According to r2SCAN+D3(BJ), triclinic Be4Br6ICl in P1, no. 1 has a formation energy of -1.30 eV/atom.
According to optB88-vdW, monoclinic La6As2SbBi3 in C2/m, no. 12 (at 3 GPa) has a density of states within about 0.4 eV of the Fermi level of 0.218 states/eV per atom.
According to rSCAN, rhombohedral Al2CaSb2 in R-3m, no. 166 (remark: doubtful: the gap is so narrow that the bands may be crossed or inverted) has a calculated smallest direct gap of 1.036 eV.
At the DFT-PBEsol level, hexagonal Be2K2PAs in P-6m2, no. 187 shows a volume of 21.3 Å³/atom.
According to WC, tetragonal AlAuMo in I4mm, no. 107 (on the lattice of NbAuAl) has a density of states within about 0.2 eV of the Fermi level of 0.949 states/eV per atom and a mean Fermi velocity of 2.944 10⁵ m/s.
At the DFT (LDA) level, rock-salt BaO in Fm-3m (at 2 GPa) (remark: without LO-TO splitting) shows a highest zone-center phonon of 100 cm-1. As measured, BaO (Fm-3m) at ambient pressure has a highest zone-centre phonon of 146 cm⁻¹ (infrared TO mode).
According to mBEEF, tetragonal Ru2LaSiP in I4mm, no. 107 has a density of states within about 0.2 eV of the Fermi level of 0.409 states/eV per atom.
According to vdW-DF3-opt1, orthorhombic Zn3HgCdS5 in Imm2, no. 44 has a calculated band gap of 0.92 eV.